DFT results

compound & space group & system & method & remark & result & measured \\
\hline
Cr3W6Mo2 & C2/m & - & HSE06 & - & volume 14.7 A^3/atom & - \\
Sc$_{6}$TeO$_{12}$ & R-3 & at 12 GPa & HSE06 & - & theoretical band gap E$_{g}$ 5.86 eV & - \\
IrK$_{4}$S$_{4}$ & C2/m & - & optB88-vdW & not the ground state & net spin moment 0.33 μB per atom & - \\
Al$_{4}$Fe$_{2}$Mn & R-3m & - & PBEsol+SOC & doubtful & net spin moment 0.00 μB per atom & - \\
cubic perovskite MnTlCl$_{3}$ & - & - & PBEsol+DMFT & - & largest local d moment surviving at long times in the paramagnet 4.843 μ_B; largest instantaneous d-shell magnetic moment 4.858 μ_B & - \\
ZnAg$_{4}$Sr & P-6m2 & +1% biaxial strain in the (0001) plane & LDA & - & strain energy 1.324 meV per atom; direction-averaged in-plane stress σ$_{ip}$ (positive for tension) 1.178 GPa & - \\
AlZn$_{7}$ & Fm-3m & - & SG4 & - & electronic density of states near the Fermi level (within about 0.2 eV) 0.277 states/eV per atom; Voigt–Reuss–Hill shear modulus 31.56 GPa; VRH-averaged elastic modulus E 84.50 GPa; elastic stiffness coefficient c$_{11}$ 150.8 GPa; elastic stiffness coefficient c$_{12}$ 55.54 GPa; elastic stiffness coefficient c$_{44}$ 23.81 GPa & - \\
B$_{4}$N$_{2}$PSb & R3m & - & vdW-DF-C09 & - & electronic density of states near the Fermi level (within about 0.2 eV) 0.152 states/eV per atom & - \\
MoWSSe$_{3}$ & P2$_{1}$/m & at 1 GPa & vdW-DF2 & - & theoretical minimum direct band gap 1.225 eV & - \\
V7Mo2 & C2/m & at 6 GPa & WC & - & electronic density of states near the Fermi level (within about 0.2 eV) 1.333 states/eV per atom & - \\
Nb$_{3}$Si$_{5}$C$_{8}$ & P3m1 & - & PET-OMAD-S (machine-learned potential) & - & wavenumber of the lowest-lying optical phonon at the Brillouin zone centre (negative if imaginary) 33.66 cm⁻¹ & - \\
Fe$_{3}$LiC & Pm-3m & - & AM05 & - & electronic density of states near the Fermi level (within about 0.2 eV) 0.758 states/eV per atom; spin polarisation in the vicinity of the Fermi level -81.65 %; maximum atom-resolved spin moment 1.627 μ_B & - \\
TeSe2 & P21 & - & r2SCAN+D3(BJ) & - & formation enthalpy 0.01 eV/atom & - \\
SnPbO$_{3}$ & P4/mbm & - & AM05 & - & volume 13.8 A^3/atom & SnPbO3 (Fd-3m): volume 15.39 Å³/atom (diffraction) \\
V$_{3}$CuO$_{8}$ & C2/m & - & SevenNet-l3i5 (machine-learned potential) & without LO-TO splitting & highest-frequency Γ mode without LO–TO splitting 877 cm⁻¹ & - \\
MnAuCoGe & F-43m & - & r2SCAN-L & - & electronic density of states near the Fermi level (within about 0.2 eV) 0.610 states/eV per atom; average electron speed at the Fermi level 3.552 10⁵ m/s; spin polarisation in the vicinity of the Fermi level -50.14 %; maximum atom-resolved spin moment 3.861 μ_B & - \\
GaCrInF$_{6}$ & C2 & - & r2SCAN & - & volume 16.6 A^3/atom & - \\
Sn$_{6}$AgNi & R-3 & - & HSE06 & - & electronic density of states near the Fermi level (within about 0.2 eV) 0.323 states/eV per atom & - \\
RaPtCl6 & R-3m & - & PET-MAD-S 1.6 (machine-learned potential) & - & elastic stiffness coefficient c$_{44}$ 18.78 GPa; isotropic Poisson ratio (VRH) 0.258; polycrystalline longitudinal sound velocity 2.889 km s⁻¹; speed of sound (shear waves, polycrystal) 1.649 km s⁻¹; θ$_{D}$ from elastic constants 181.1 K & - \\
Zn$_{3}$Pt$_{4}$Mn & Pmmm & - & PBEsol+DMFT & - & largest local d moment surviving at long times in the paramagnet 3.951 μ_B; largest instantaneous d-shell magnetic moment 4.046 μ_B & - \\
PbY$_{3}$B & Pm-3m & - & r2SCAN & - & formation enthalpy -0.59 eV/atom & - \\
SnO2 & Pnma & on the lattice of PbO2 & HSE06 & - & theoretical band gap E$_{g}$ 1.62 eV & SnO2 (P42/mnm): band gap 3.7 eV (n-type) \\
Sb2As2Te3 & Pm & at 3 GPa & rev-vdW-DF2 & - & volume 27.4 A^3/atom & - \\
CuCa$_{2}$BaSi$_{2}$O$_{8}$ & P-3m1 & - & PBEsol+DMFT & - & largest local d moment surviving at long times in the paramagnet 0.922 μ_B; largest instantaneous d-shell magnetic moment 0.963 μ_B & - \\
SnIrTiLi & F-43m & - & r2SCAN & - & hole effective mass m$_{h}$* harmonically averaged over directions 0.774 m_0; Voigt–Reuss–Hill shear modulus 73.92 GPa; VRH-averaged elastic modulus E 191.5 GPa; elastic stiffness coefficient c$_{11}$ 218.7 GPa; elastic stiffness coefficient c$_{12}$ 124.9 GPa & - \\
Cs3H2F & Immm & - & LDA & doubtful: it includes the strain energy of another functional's geometry & total-energy difference E − E_Cmcm -0.34 meV per atom & - \\
C$_{26}$H$_{16}$S$_{2}$ & P2$_{1}$/c & - & rVV10 & - & formation enthalpy -0.07 eV/atom & - \\
Cs2PdNiH6 & P-3m1 & - & TPSS & doubtful: it includes the strain energy of another functional's geometry & formation enthalpy -0.14 eV/atom & - \\
Al$_{3}$Cu$_{2}$NiHfSc$_{2}$ & Imm2 & - & PBEsol & - & electronic density of states near the Fermi level (within about 0.4 eV) 0.537 states/eV per atom; total-energy difference E − E(ordered Amm2) -1.454 meV per atom & - \\
Au$_{2}$SrBa$_{3}$O & C2/m & -1% uniaxial strain along [010] & r2SCAN & - & volume 32.0 A^3/atom & - \\
C18H4Cl4As4S4 & P-1 & -1.5% uniaxial strain along [001] & r2SCAN+D3(BJ) & - & lattice constant a 7.156 Å; lattice constant b 8.740 Å; c 9.751 Å; density 2.429 g/cm3; nearest-neighbor distance averaged over all atoms 1.454 Å; shortest C–neighbor distance in the first coordination shell 1.082 Å & - \\
CaLu3Se4 & Cmmm & - & LDA & - & electronic density of states near the Fermi level (within about 0.2 eV) 0.416 states/eV per atom & - \\